Computed values

MnAlSi (space group P4/nmm, #129); r²SCAN+rVV10; magnetic moment: 0.7 Bohr magnetons per atom
YAg4Si2 (space group Cmmm, #65); r2SCAN; magnetic moment: 0.0 Bohr magnetons per atom
PrCu2Ge2 (space group I4/mmm); PBE; bulk modulus K: 96 GPa
GeAs2Te4 (space group R3m); HSE06; calculated VBM–CBM gap: 0.1 eV
Ir3Se5I (space group Cm, #8); the learned potential PET-MAD, at its own relaxed structure and not DFT's; volume V after geometry optimisation with a machine-learned force field: 21.44 Å3/atom; MLIP formation energy (MLIP-relaxed structures): -0.311 eV atom⁻¹; energy relative to competing phases from a machine-learning potential at its own optimized geometries: 67 meV per atom
SrZn(CN2)2 (space group I-42d); G0W0 from r²SCAN, before the exciton; calculated fundamental gap from G0W0 without electron–hole interaction: 6.04 eV
AgMn2FeS4 (space group I-42m, #121); r2SCAN; cell volume per atom: 21 Å3/atom
Li2BeSiO4 (space group Pmn2_1, #31); r2SCAN; cell volume per atom: 9 Å3/atom [observed: Li2BeSiO4 (Pc): volume = 8.88 Å³/atom (diffraction)]
SrMn2NiP2 (space group P-3m1, #164); r2SCAN; magnetic moment: 0.0 Bohr magnetons per atom
SrPbO2 (space group Fdd2); rev-vdW-DF2; mass density: 7.62 g/cm^3; decomposition energy (negative if stable): 27 meV per atom
Li9BN4 (space group C2/m, #12); HSE06; calculated VBM–CBM gap: 3.0 eV
Mo8P5 (space group Pm, #6); PBE; magnetic moment: 0.0 Bohr magnetons per atom
Li2Ni3F12 (space group P312); r2SCAN (remark: the magnetic order is undecided); magnetic moment: 0.1 Bohr magnetons per atom
K2Ta3Cl9 (space group C2/m, #12); r²SCAN+rVV10; mass density: 4.52 g/cm^3; decomposition energy (negative if stable): -38 meV per atom; atomization energy per atom: 4.57 eV atom⁻¹
Ba3Fe2O7 (space group Cmce, #64); r²SCAN+U fit to orders, Monte Carlo; Curie temperature from exchange parameters fitted to energies of magnetic configurations: 216 K
VMnFe2Sb2 (space group P-4m2); r²SCAN+rVV10; formation energy from the elements: 0.0 eV atom⁻¹
K2ThP2 (space group P-3m1, #164); r²SCAN+rVV10; cell volume per atom: 29 Å3/atom
Rb2BaHfO4 (space group P2/c, #13); r2SCAN; formation energy from the elements: -2.7 eV atom⁻¹
La3Cr2N6 (space group I4/mmm); the learned potential PET-OMATPES, at its own relaxed structure and not DFT's; volume V after geometry optimisation with a machine-learned force field: 13.49 Å3/atom; MLIP formation energy (MLIP-relaxed structures): -1.239 eV atom⁻¹; energy relative to competing phases from a machine-learning potential at its own optimized geometries: 83 meV per atom
Pb2Ge3O8 (space group C2/m); PBE; mass density: 6.83 g/cm^3; decomposition energy (negative if stable): 33 meV per atom; atomization energy per atom: 4.71 eV atom⁻¹
KBaPb6 (space group P-6m2, #187), treated as non-magnetic; r²SCAN+rVV10; mass density: 8.86 g/cm^3; atomization energy per atom: 3.06 eV atom⁻¹; total density of states (TDOS) at E_F: 0.63 per eV per atom
MgBeF4 (space group I-4, #82); r²SCAN+rVV10; magnetic moment: 0.0 Bohr magnetons per atom
AgMoF6 (space group P4_2/mcm, #132); r²SCAN+U; cell volume per atom: 14 Å3/atom
KLiS·3H2O (space group R3); r²SCAN+rVV10; calculated VBM–CBM gap: 3.5 eV